[DFT (PBE)] GaBCO, 2D sheet: mean electron effective mass = 0.49 electron masses
[rev-vdW-DF2] PbZrBr6 (space group P312): volume = 34.6 Å³ per atom
[DFT (PBE)] Tl-2201 (Tl2201) (space group I4/mmm, No. 139): formation energy = -1.40 eV per atom
[EAM (force field)] B2 NiAl (space group Pm-3m), +1% uniaxial strain along [111]: lowest optical phonon at the zone centre (negative if imaginary) = 310.5 cm⁻¹
[DFT (PBE)] CuNi₄AlSe₈ (space group F4̄3m, No. 216): volume = 19.2 Å³ per atom
[DFT (PBEsol)] MgCdZnO₃ (space group Cm, No. 8), at 8 GPa: mean electron effective mass = 0.19 electron masses
[DFT (PBEsol)] VMnFe4 (space group P-6m2), +3% biaxial strain in the (0001) plane, other dimensions held (remark: doubtful: the average over energy may be far from the value at the Fermi level itself, and can even change the other way): density of states within about 0.4 eV of the Fermi level = 1.315 states/eV per atom, spin polarisation near the Fermi level = -2.20 %
[LAK] barium iron tantalate (space group P4/mmm, No. 123) (remark: not the ground state): net magnetic moment = 0.49 μB per atom
[DFT (PBEsol)] KBaSnNbO6 (space group F-43m): formation energy = -2.51 eV per atom
[DFT (PBEsol)] FeNi₃ (space group P4/mmm, No. 123): Drude plasma energy (along c) = 5.480 eV, resistivity times mean free path, ρλ (mean over directions) = 5.472 10⁻¹⁶ Ω m², resistivity times mean free path, ρλ (in the basal plane) = 4.588 10⁻¹⁶ Ω m², resistivity times mean free path, ρλ (along c) = 8.901 10⁻¹⁶ Ω m²
[PBE+D3(BJ)] CoCuSb6 (space group Pmn21), +4.5% uniaxial strain along [010]: longest distance from Co to its first shell of neighbours = 2.691 Å, mean transverse strain = -2.010 %
[r2SCAN meta-GGA] Li₂MgPb (space group P6₃/mmc, No. 194): formation energy = -0.33 eV per atom
[r2SCAN meta-GGA] Sn₃GeS₈, 2D sheet, εxx = +3%, other strain components zero, x ∥ shortest lattice vector: mean electron effective mass = 0.42 electron masses
[DFT (PBEsol)] In3GaO6 (space group R3), +1.2% biaxial strain in the (11-20) plane: mean electron effective mass = 0.16 electron masses
[HSE06@PBE] CSi₇ (space group I4̄2m, No. 121): calculated smallest direct gap = 0.968 eV
[DFT (PBEsol)] Fe3AlH (space group Pm-3m), -0.8% uniaxial strain along [110]: density = 6.775 g/cm³, mean distance to the nearest neighbour = 1.962 Å, shortest distance from Al to its first shell of neighbours = 2.550 Å, longest distance from Al to its first shell of neighbours = 2.573 Å, mean transverse strain = 0.301 %
[DFT (PBEsol)] Ta₃SnS₆ (space group P6₃/mcm, No. 193), (112̄0) plane strained biaxially by -2%: density of states within about 0.4 eV of the Fermi level = 0.257 states/eV per atom, energy relative to the unstrained cell = 8.620 meV/atom, mean in-plane stress, positive in tension = -3.333 GPa
[r²SCAN+rVV10] CdI2-type hafnium(IV) selenide, (0001) plane strained biaxially by -0.5%: mean electron effective mass = 0.47 electron masses
[PET-MAD-S 1.6 (machine-learned potential)] Ga5Al3N8 (space group P3m1), +0.5% uniaxial strain along [1-100]: volume = 11.0 Å³ per atom
[CHGNet 0.3.0 (machine-learned potential)] Ta₃SiC₄ (space group P4̄3m, No. 215), +2% uniaxial strain parallel to [001]: energy relative to the unstrained cell = 0.810 meV/atom, uniaxial stress, positive in tension = 1.250 GPa
[DFT (PBEsol)] RuWO₅ (space group Amm2, No. 38), (100) plane strained biaxially by +1.5%: density of states at the Fermi level = 0.226 states/eV per atom, mean in-plane stress, positive in tension = 7.270 GPa
[DFT (PBEsol)] MgZnO₂ (space group P4̄m2, No. 115): calculated smallest direct gap = 1.884 eV [expt.: MgZnO2 (alloy, P63mc): band gap 4.5 eV (film)]
[DFT (PBE)] Si (space group C2/m): lowest optical phonon at the zone centre (negative if imaginary) = 88.26 cm⁻¹
[PET-MAD-S 1.6+D3(BJ) (machine-learned potential)] HgZn₃S₄ (space group P3m1, No. 156): bulk modulus = 72 GPa
[DFT (PBEsol)] ZrSi5C6 (space group P3m1): formation energy = -0.13 eV per atom
[PBE+D3(BJ)] V₂WMoS₈ (space group P6̄m2, No. 187): lattice constant a = 3.145 Å, lattice constant c = 23.66 Å, density = 5.229 g/cm³, mean distance to the nearest neighbour = 2.371 Å, shortest distance from W to its first shell of neighbours = 2.404 Å, longest distance from W to its first shell of neighbours = 2.404 Å
[DFT (PBEsol)] NiAg₄ (space group C2/m, No. 12): density = 10.60 g/cm³, mean distance to the nearest neighbour = 2.758 Å, lattice constant a = 8.827 Å, lattice constant b = 3.943 Å, lattice constant c = 6.242 Å, β of the conventional cell = 135.0 °
[DFT (PBEsol)] LaPbAlTiO6 (space group P42/mmc), -2% biaxial strain in the (001) plane (remark: doubtful): mean electron effective mass = 1.26 electron masses
[r²SCAN+rVV10] Pt₄Se₇Te (space group Cm, No. 8): calculated band gap = 0.00 eV
[PET-MAD-S 1.6 (machine-learned potential)] Li₂InAlTe₄ (space group I4̄, No. 82): lowest optical phonon at the zone centre (negative if imaginary) = 48.88 cm⁻¹
[DFT (PBEsol)] Ge₂Sb₂S₅, 2D sheet: electron affinity = 4.94 eV
[PET-OMat-S (machine-learned potential)] Ti₂Nb (space group P3̄m1, No. 164): lowest optical phonon at the zone centre (negative if imaginary) = -88.81 cm⁻¹